Calculated properties

Formula & Space group & Case & Functional & Remark & Result & observed \\
\hline
Li3TaO4 & C2/m & -2% biaxial strain in the (001) plane & DFT (PBEsol) & - & lowest optical phonon frequency at Γ (imaginary shown as negative) 124.5 cm^-1; directionally averaged lattice thermal conductivity κL at 300 K 9.804 W m⁻¹ K⁻¹; average κL at 300 K (isotopically pure) 9.844 W m⁻¹ K⁻¹ & - \\
moganite (silicon dioxide) & - & biaxially strained by +1.5% in the (010) plane & hybrid DFT (HSE06) & - & computed bandgap energy 7.65 eV & SiO2 (P3221): optical gap 8.5 eV (the onset of absorption, not the exciton's peak, at 80 K, by optical absorption, on a single crystal) \\
Sn3S2Se4 & P3m1 & uniaxial [0001] strain of +1% & DD-RSH-CAM & - & computed bandgap energy 1.50 eV & - \\
ZrRuSi2 & R-3m & - & DFT (PBEsol) & - & lowest optical phonon frequency at Γ (imaginary shown as negative) 144.8 cm^-1 & - \\
ordered Mg0.25Hg0.75Te & I-42m & - & DFT (PBEsol) & - & V/N 34.3 Å³ per atom & - \\
ordered Sn0.25Si0.625Ge0.125 & Pm & - & PET-OMat-S (machine-learned potential) & - & speed of sound (longitudinal, polycrystalline) 5.645 km/s; transverse acoustic velocity vT in polycrystalline form 3.340 km/s; Debye characteristic temperature from elastic data 380.4 K & - \\
YAlWO6 & P312 & - & DFT (PBEsol) & - & heat of formation -2.89 eV per atom & - \\
Ti2Nb5 & R-3m & - & DFT (r2SCAN) & - & density of states within about 0.2 eV of the Fermi energy 1.405 states/eV per atom & - \\
Na2CaO2 & P-3m1 & - & DFT (PBEsol) & doubtful & hole effective mass mh* harmonically averaged over directions 1.887 m₀ & - \\
YPt2NiB & P4/mmm & - & hybrid DFT (HSE06) & - & heat of formation -0.74 eV per atom & - \\
CaY2F8 & C2/m & - & DFT (PBEsol) & - & total (electronic + ionic) dielectric constant 7.9 & - \\
Ba2TiMnSe6 & P-3m1 & - & DFT (r2SCAN) & not the ground state; without LO-TO splitting & highest phonon wavenumber at q = 0 (without LO–TO splitting) 301 cm^-1 & - \\